Zr3GeO8 (space group P-4m2); rigid-ion Morse (force field) (remark: doubtful; without LO-TO splitting); highest phonon wavenumber at q = 0 (without LO–TO splitting): 935 cm-1
B1 PbSe; LDA (remark: without LO-TO splitting); highest phonon wavenumber at q = 0 (without LO–TO splitting): 53 cm-1; vs measured: zone-centre TO phonon 44 cm⁻¹ (NaCl type, 77 K)
SiGe (space group P3m1), -0.75% uniaxial strain along [0001]; Tersoff (force field) (remark: without LO-TO splitting); highest phonon wavenumber at q = 0 (without LO–TO splitting): 522 cm-1; vs measured: Si0.5Ge0.5 (diamond-type random alloy, Fd-3m): highest zone-centre phonon 490 cm⁻¹ (film, 300 K, Raman scattering)
Ga₂CS (space group R3m), ε_[0001] = +2%, uniaxial; GGA-PBE (remark: without LO-TO splitting); highest phonon wavenumber at q = 0 (without LO–TO splitting): 584 cm-1
NiFe (space group Pm-3m); GGA-PBEsol (remark: without LO-TO splitting); highest phonon wavenumber at q = 0 (without LO–TO splitting): 215 cm-1
CuPt-ordered InGaAs2 (space group R3m), +2% biaxial strain in the (0001) plane, other dimensions held; GGA-PBEsol (remark: without LO-TO splitting); highest phonon wavenumber at q = 0 (without LO–TO splitting): 233 cm-1
MoWS4 (space group P-6m2), -1% biaxial strain in the (0001) plane; PBE+D3(BJ) (remark: without LO-TO splitting); highest phonon wavenumber at q = 0 (without LO–TO splitting): 471 cm-1
ordered Cd₀.₅Hg₀.₅Te (space group P3m1); GGA-PBEsol (remark: without LO-TO splitting); highest phonon wavenumber at q = 0 (without LO–TO splitting): 143 cm-1
magnesium mercury zinc telluride (MgHgZn₂Te₄) (space group P4̄m2), ε_[100] = -0.75%, uniaxial; PET-OMat-S (machine-learned potential) (remark: without LO-TO splitting); highest phonon wavenumber at q = 0 (without LO–TO splitting): 272 cm-1
GeSe, sheet, +1.5% uniaxial strain along a shortest lattice vector; LDA (remark: without LO-TO splitting); highest phonon wavenumber at q = 0 (without LO–TO splitting): 239 cm-1
cubic LaAlO3 (space group Pm-3m), +1% uniaxial strain along [110]; GGA-PBE (remark: without LO-TO splitting); highest phonon wavenumber at q = 0 (without LO–TO splitting): 647 cm-1
zirconium niobium nitride (ZrNbN₂) (space group P4/mmm); r²SCAN (remark: without LO-TO splitting); highest phonon wavenumber at q = 0 (without LO–TO splitting): 516 cm-1